Computed values

| Crystal | Symmetry | Case | expt. | Method | Remark | Average volume per atom [Å3/atom] |
|---|---|---|---|---|---|---|
| Al₂AsSb | P4̄m2 | - | - | optB88-vdW | - | 22.4 |
| Cd₃TeS₂ | Cmc2₁ | - | - | r²SCAN | - | 28.4 |
| K2CdHgF6 | P4/mmm | at 4.5 GPa | - | PET-MAD-S 1.6 (machine-learned potential) | - | 16.5 |
| calcium carbodiimide | R3̄m | ε_biax = +1% in the (0001) plane | unstrained CaCN2 (R-3m): volume = 14.54 Å³/atom (diffraction) | SevenNet-0 (machine-learned potential) | - | 15.1 |
| In₄As₃P | P4̄3m | ε_biax = +1.6% in the (001) plane | - | PBE | - | 29.2 |
| diamond-cubic Ge | Fd-3m | - | volume = 22.64 Å³/atom (298 K, diffraction) | r2SCAN+rVV10 | - | 22.6 |
| omega-elemental tantalum | - | - | Ta (P-421m): volume = 18.44 Å³/atom (295 K, diffraction) | EAM (force field) | - | 17.4 |
| TaPtAl₂ | I4/mmm | - | - | PBEsol | - | 15.5 |
| GaSc₅N₆ | P6̄m2 | uniaxial strain ε = +1.5% along [0001] | - | r²SCAN | - | 13.2 |
| rock-salt silver monochloride | Fm3̄m | - | volume = 21.33 Å³/atom (diffraction) | PBE+D4 | - | 21.0 |
| magnesium difluoride | P3₁21 | - | MgF2 (P42/mnm): volume = 10.87 Å³/atom (diffraction) | PET-OMat-S (machine-learned potential) | - | 22.4 |
| InGaTe₃ | P6₃/mmc | - | - | PBE | - | 33.2 |
| Sn₂Ge₃Se₄Te | I4mm | - | - | LDA | - | 24.1 |
| MgZnO2 | Cm | +0.5% biaxial strain in the (010) plane | - | rigid-ion Morse (force field) | - | 11.9 |
| LiRhIn₂ | Fm3̄m | - | - | PBEsol | - | 16.7 |
| InGaSb₂ | P3m1 | ε_biax = -3% in the (101̄0) plane | - | PET-MAD-S 1.6 (machine-learned potential) | - | 30.7 |
| SnGe3 | R3m | +1% biaxial strain in the (0001) plane | - | GFN1-xTB (tight binding) | - | 26.5 |
| Ti₄Al₂CO | P3̄m1 | - | - | PBEsol | - | 13.2 |
| CuAlAsBr | I2₁2₁2₁ | ε_biax = -1.6% in the (001) plane | - | PET-OMAD-S (machine-learned potential) | - | 22.8 |
| paraelectric lithium metaniobate | - | ε_biax = -4.5% in the (0001) plane | unstrained LiNbO3 (R-3c): volume = 10.29 Å³/atom (diffraction) | SevenNet-0 (machine-learned potential) | - | 10.6 |
| Ti₂N₂O | Cmc2₁ | - | - | SevenNet-l3i5 (machine-learned potential) | - | 16.8 |
| scandium orthoaluminate | R3c | - | ScAlO3 (Pnma): volume = 9.30 Å³/atom (diffraction) | LDA | - | 9.4 |
| Pb₄S₃Se | R3̄m | - | - | PET-MAD-S 1.6 (machine-learned potential) | - | 27.4 |
| Zn2SSe | F-43m | - | - | Stillinger-Weber (force field) | - | 21.4 |
| AlTaC2 | P4/mmm | - | - | PBEsol | - | 10.4 |
| rock-salt RbI | Fm-3m | at 1 GPa | RbI (Fm-3m) at ambient pressure: volume = 49.21 Å³/atom (diffraction) | MACE-MPA-0+D3(BJ) (machine-learned potential) | - | 44.9 |
| Zr₂Ti₂CoPt | C2/m | - | - | PBEsol | - | 16.5 |
| InAl₂BP₄ | P3m1 | - | - | r²SCAN | - | 19.5 |
| wurtzite cadmium(II) selenide | - | - | volume = 28.05 Å³/atom (diffraction) | MS2 | - | 28.5 |
| Li₂AgNbO₄ | P6̄m2 | under 8 GPa | - | PBEsol | - | 11.5 |
| zinc-blende SiGe | F-43m | - | - | PBE | - | 21.9 |
| TiVO₃ | R3̄ | ε_biax = -1% in the (0001) plane | - | PBE | not the ground state | 10.2 |